Computed values

rhombohedral Cd26NaSe26At [R3m] was studied in HSEsol, where its energy of formation equals -0.7 eV per atom. Within r2SCAN meta-GGA, the (01-12) surface of calcite-type ScBO3 [R-3c] is found to have a surface energy of 1.1 J/m². orthorhombic TaAg2RbSe4 [I222] was studied in r2SCAN meta-GGA, where its electronic permittivity by r2SCAN equals 6.78. Within r2SCAN meta-GGA, pyrochlore Ti2Gd2O7(111) is found to have a surface energy of 1.2 J/m². orthorhombic Au2Cd2O7 [Imma] was studied in r2SCAN meta-GGA, where its volume equals 12 Å³ per atom. Within r2SCAN meta-GGA, RbTi2W3N6 [P-6m2] is found to have a volume of 11 Å³ per atom. Within DFT (PBEsol), monoclinic K5As4 [P21/c] is found to have an energy of formation of -0.3 eV per atom. In experiments on K5As4 (C2/m), the formation enthalpy is -452.7 kJ/mol (298 K). hexagonal BePt5Mg3(20-21) [P-62m] was studied in r2SCAN meta-GGA, where its surface energy equals 1.7 J/m². trigonal TcCuO4 [P-3] was studied in r2SCAN+U+rVV10, where its net moment equals 0.0 μB per atom. Interstitial He in NaTa6C6 [I4/mmm] was studied in r2SCAN meta-GGA, where its binding energy of one added He atom equals -1.03 eV, its volume that one added He atom takes up equals 3.5 Å³ and its change of the cell's net moment with one He atom added equals 0.00 μB. Within r2SCAN meta-GGA, trigonal Ni9Si2As [P-3m1] is found to have a shear modulus of 109 GPa and a Young's modulus of 282 GPa. MgHg2Te3 [Cc] was studied in r2SCAN+rVV10, where its density equals 6.52 g/cm³, its energy above competing phases equals 13 meV/atom and its cohesive energy equals 2.22 eV/atom. Within DD-r2SCANH with spin-orbit coupling, triclinic MoCa2SrO6 [P-1] is found to have an excess of the least direct gap over the band gap by DD-r2SCANH of 0.01 eV. CdCl2 [Pnnm] was studied in r2SCAN+rVV10, where its volume equals 24 Å³ per atom. Measurements on CdCl2 (R-3m) find a volume of 24.94 Å³/atom (diffraction). Within r2SCAN+rVV10, IrPt4Cu9Ga2 [I4/mmm] is found to have a net moment of 0.0 μB per atom. Within r2SCAN meta-GGA, triclinic Ag7CmV7MoO8F32 [P1] is found to have a volume of 13 Å³ per atom. orthorhombic Al2CuCsSe4 [Ima2] was studied in r2SCAN meta-GGA, where its energy of formation equals -1.0 eV per atom. Within r2SCAN+D4, Cd2GeI6 [P-3m1] is found to have a shear modulus of 8 GPa and a Young's modulus of 21 GPa. tetragonal Al2Lu2S2F7 [I4/mmm] was studied in r2SCAN meta-GGA, where its volume equals 15 Å³ per atom. Within DFT (PBEsol), cubic ZnReHf2 [Fm-3m] is found to have a bulk modulus of 173 GPa. Within r2SCAN meta-GGA, L21 InAg2Y is found to have a volume of 21 Å³ per atom. Measurements on InAg2Y (Fm-3m) find a volume of 20.66 Å³/atom (diffraction). Ti3N2 [C2/m] was studied in r2SCAN meta-GGA, where its bulk modulus equals 211 GPa. A H interstitial (H_i) in cubic Cu22MgCa6 [Fm-3m] was studied in BEEF-vdW, where its change of the cell's net moment with one H atom added equals 0.00 μB. orthorhombic CoFeSc(211) [Imma] was studied in r2SCAN meta-GGA, where its work function equals 3.7 eV.